Computed values

When zinc-blende tin carbide is calculated with PBEsol, the lattice constant a is 5.034 Å, the density is 6.806 g/cm³, the mean distance to the nearest neighbour is 2.180 Å and the shortest distance between two atoms other than H is 2.180 Å.

When orthorhombic Al2Ga2P3As in Amm2 is calculated with LDA, the hole mass (harmonic mean over directions) is 0.223 m_e.

When the (101) facet of tetragonal indium monotelluride (InTe) in I4/mcm (10.8 Å thin film) is calculated with HSEsol, the electron affinity is 4.21 eV.

Experiment gives SiO2 (amorphous) a mean surface energy of 0.27 J/m² (surface enthalpy). We ran PBE on the (001) facet of stishovite (silica) in P42/mnm (4.0 Å thin film) and found that its surface energy is 2.83 J/m2.

When Ti (P63/mmc) is measured, the work function is 4.3 eV. We ran r2SCAN on the (11-20) facet of hcp titanium (10.3 Å thin film) and found that its work function is 3.21 eV.

As measured, CaS (Fm-3m) has a smallest direct gap of 5.34 eV. When rock-salt CaS in Fm-3m is calculated with HSE03, the calculated smallest direct gap is 4.040 eV.

We ran PBEsol on tetragonal LiZnPSe4 in I-4 and found that its hole mass (harmonic mean over directions) is 0.707 m_e.

We ran PET-OMAD-S+D3(BJ) (machine-learned potential) on the (11-20) surface of Al3NPAs in P3m1 (3.7 Å film) and found that its surface energy is 0.62 J/m2.